DFT results

Within PBE, NiPb3P4 (I-42m) is found to have a density of states within about 0.2 eV of the Fermi level of 0.244 states/eV per atom.
SnZnTe2 (Cm) was studied in PBEsol, where its lowest optical phonon at the zone centre (negative if imaginary) equals 55.88 cm⁻¹.
Within WC, InGaAlP3 (Cm) (remark: doubtful: it includes the strain energy of another functional's geometry) is found to have a formation energy of -0.40 eV/atom.
Within HSE06@PBE, Ga7P4As3 (R3) (+0.5% isotropic strain within the (0001) plane) is found to have a calculated smallest direct gap of 2.010 eV.
ScYN2 (P4/mmm) was studied in LDA (remark: without LO-TO splitting), where its highest zone-center phonon equals 541 cm-1.
Within rev-vdW-DF2, MoReS4 (P-6m2) is found to have a magnetic moment of 0.06 μB/atom.
Within PBE, Sr2NH (R-3m) is found to have a volume of 20.1 Å³/atom.
Within PBEsol, Pt5NiSi3 (Amm2) is found to have a volume of 13.9 Å³/atom.
Within PBEsol, a 2D form of BiSbCl6 is found to have an ionization potential of 7.13 eV.
Within PBE+D3(BJ), sinoite (Si2N2O) (-3% isotropic strain within the (010) plane) is found to have a volume of 11.2 Å³/atom. In the lab, unstrained Si2N2O (Cmc21) shows a volume of 11.82 Å³/atom (diffraction).
Within PBEsol, AlB2P2As (I-4m2) is found to have a lowest optical phonon at the zone centre (negative if imaginary) of 142.1 cm⁻¹.
Within PBE, zincblende MgTe is found to have a bulk modulus of 33 GPa.